DFT results

Task: estimate the DFT (LDA) result for orthorhombic CaZrO3(1 0 0) (11.6 Å slab).
Answer: conduction band minimum below the vacuum level 2.37 eV

Task: estimate the WC result for the (11-20) surface of wurtzite AlP in P63mc (11.6 Å film).
Answer: computed direct gap E_g,dir 1.741 eV
Experiment gives bulk AlP (zincblende, F-43m) a smallest direct gap of 3.63 eV (at zone centre, extrapolated to 0 K).

Q: What does HSE06@PBE give for zircon-type BNbO4(1 1 0) (4.4 Å slab)?
A: The conduction band minimum below the vacuum level is 4.45 eV.

Task: estimate the DFT-PBE result for a Ga-for-Ge substitution in CaPd2Ge2 in I4/mmm, #139 (10% Ga substitution).
Answer: electronic density of states near the Fermi level (within about 0.4 eV) 0.506 states/eV per atom

Q: What does DFT-PBEsol give for L12 PdAu3(1 1 1) (9.3 Å slab)?
A: The surface energy per unit area is 1.19 J/m2.

Q: What does DFT-PBE give for Zr2CN in R-3m, #166?
A: The electronic density of states near the Fermi level (within about 0.2 eV) is 0.246 states/eV per atom and the ⟨v_F⟩ is 8.299 10⁵ m/s.

Q: What does rSCAN give for As substituting for O (next to 2 Rh and 1 Ru) in RuRhO4 in P21/c (12.5% As)?
A: The electronic density of states near the Fermi level (within about 0.4 eV) is 0.470 states/eV per atom.

Q: What does rev-vdW-DF2 give for a two-dimensional (2D) nanosheet of WMoS4 in Pmma, #51 (layer count 1)?
A: The E_vac − E_VBM is 6.03 eV.

Q: What does DFT (LDA) give for WGeSi(1 0 0) in I4mm, #107 (4.9 Å slab) (remark: doubtful: it includes the strain energy of another functional's geometry)?
A: The surface energy per unit area is 2.48 J/m2.

Q: What does DFT-PBEsol give for Al substituting for Si (site 3 of 4) in Si4GeSn3 in R3m (6.25% Al)?
A: The electronic density of states near the Fermi level (within about 0.4 eV) is 0.114 states/eV per atom.

Task: estimate the DFT-PBEsol result for a Ga-for-Si substitution (site 2 of 4) in CoPtNi2Si4 in Pm, #6 (25% Ga substitution).
Answer: electronic density of states near the Fermi level (within about 0.4 eV) 0.378 states/eV per atom

Q: What does DFT-PBEsol give for Re2N in P6_3/mmc, #194?
A: The lattice parameter a is 2.831 Å and the lattice parameter c is 9.802 Å.
Experiment gives it a = 2.83, c = 9.88 Å (synchrotron powder X-ray diffraction).

Q: What does DFT-PBE give for a (100) thin film of MnFeGe4 (approximately 9 Å thick, with Si on the outermost Ge sites)?
A: The work function is 4.72 eV.

Task: estimate the DFT-HSE06 result for a two-dimensional (2D) nanosheet of rhombohedral BiI3 (layer count 1) (remark: doubtful: the k-points may have missed a band edge, or a crossing of bands).
Answer: computed electronic band gap 3.31 eV
In the lab, BiI3 (6-layer polytype, R-3) shows a band gap of 2.8 eV (film, 1 layer, scanning tunnelling spectroscopy).

Task: estimate the DFT-PBEsol result for Co6NiPdSi8 in R3, #146.
Answer: electronic density of states near the Fermi level (within about 0.4 eV) 0.354 states/eV per atom and energy relative to the composition-weighted average of Co3NiSi4 and Co3PdSi4 in their R3 forms 1.360 meV/atom

Task: estimate the DFT-PBEsol result for HfTiV2O8 in C222.
Answer: mass density 5.454 g/cc, average nearest-neighbor distance 1.916 Å, lattice parameter a 5.350 Å, unit cell dimension b 9.696 Å, lattice parameter c 5.356 Å and average distance from Ti to its 6 nearest neighbors 1.956 Å

Task: estimate the rSCAN result for a neutral Li-on-Ti antisite defect in Li2TiSiO5 in P4/nmm, #129 (periodic cell with 36 atoms).
Answer: total spin moment m_s of the cell 3 μ_B and largest local magnetic moment (spin contribution) 1.109 μ_B

Task: estimate the PBE+D3(BJ) result for a two-dimensional (2D) nanosheet of SrHfTe6 in Amm2, #38 (layer count 1).
Answer: electronic density of states near the Fermi level (within about 0.2 eV) 0.345 states/eV per atom

Task: estimate the HSE06@PBE result for the neutral S vacancy (site 2 of 2) in WSeS in P-3m1, #164 (periodic cell with 36 atoms).
Answer: computed largest eigenvalue gap in the neighborhood of the Fermi level 0.800 eV and computed E_LUMO − E_HOMO 0.800 eV
As measured, WSeS (P3m1) has an optical gap of 1.89 eV (film, 1 layer, 4 K, reflectance contrast and photoluminescence).

Q: What does DFT-r2SCAN give for the (110) surface of WMoGe2Si2 in P4mm (4.6 Å film)?
A: The electronic density of states near the Fermi level (within about 0.2 eV) is 0.734 states/eV per atom.

Task: estimate the DFT-PBEsol result for a sheet of SnPbSe2.
Answer: conduction band minimum below the vacuum level 3.36 eV

Task: estimate the PBE+D3(BJ) result for orthorhombic NaBF4(0 0 1) (13.8 Å slab).
Answer: E_vac − E_VBM 9.20 eV

Q: What does DFT-PBEsol give for HfZrGe2O8 in Pm, #6?
A: The formation energy per atom is -2.52 eV per atom.

Q: What does DFT-PBE give for a (110) thin film of LaAu (around 10 Å in thickness)?
A: The electronic density of states near the Fermi level (within about 0.2 eV) is 0.940 states/eV per atom.

Task: estimate the DFT-r2SCAN result for the (11-20) surface of Ca2NI in R-3m (7.5 Å film).
Answer: conduction band minimum below the vacuum level 1.77 eV

Task: estimate the DFT-PBE result for alpha-cristobalite GeO2(0 0 1) (9.1 Å slab).
Answer: average nearest-neighbor distance 1.735 Å, extent of the slab's atomic coordinates along the surface normal 8.685 Å and minimum atomic pair distance r_min 1.639 Å

Q: What does DFT-PBEsol give for Fe2RhCo in Fm-3m, #225?
A: The elastic-constant Debye temperature T_D is 423.9 K.

Task: estimate the DFT-r2SCAN result for a Bi-for-Te substitution in rock salt PbTe in Fm-3m, #225 (substituted fraction x = 1/16) (remark: doubtful).
Answer: total spin moment m_s of the cell 0.056 μ_B and largest local magnetic moment (spin contribution) 0.014 μ_B

Task: estimate the DFT (LDA) result for ferroelectric orthorhombic ZrO2(0 1 0) (15.3 Å slab).
Answer: E_vac − E_VBM 7.13 eV

Task: estimate the DFT-PBE result for AlIr(11-20) in R-3m, #166 (8.4 Å slab) (remark: doubtful).
Answer: electronic density of states near the Fermi level (within about 0.2 eV) 0.610 states/eV per atom

Task: estimate the DFT (LDA) result for an As-for-S substitution (next to 3 Mo) in TiMoS4 in P-6m2, #187 (substituted fraction x = 1/16).
Answer: electronic density of states near the Fermi level (within about 0.4 eV) 0.403 states/eV per atom

Task: estimate the PBE+D3 result for a two-dimensional (2D) nanosheet of CaCdCl4 in C2/m, #12 (N = 2 layers).
Answer: E_vac − E_VBM 7.94 eV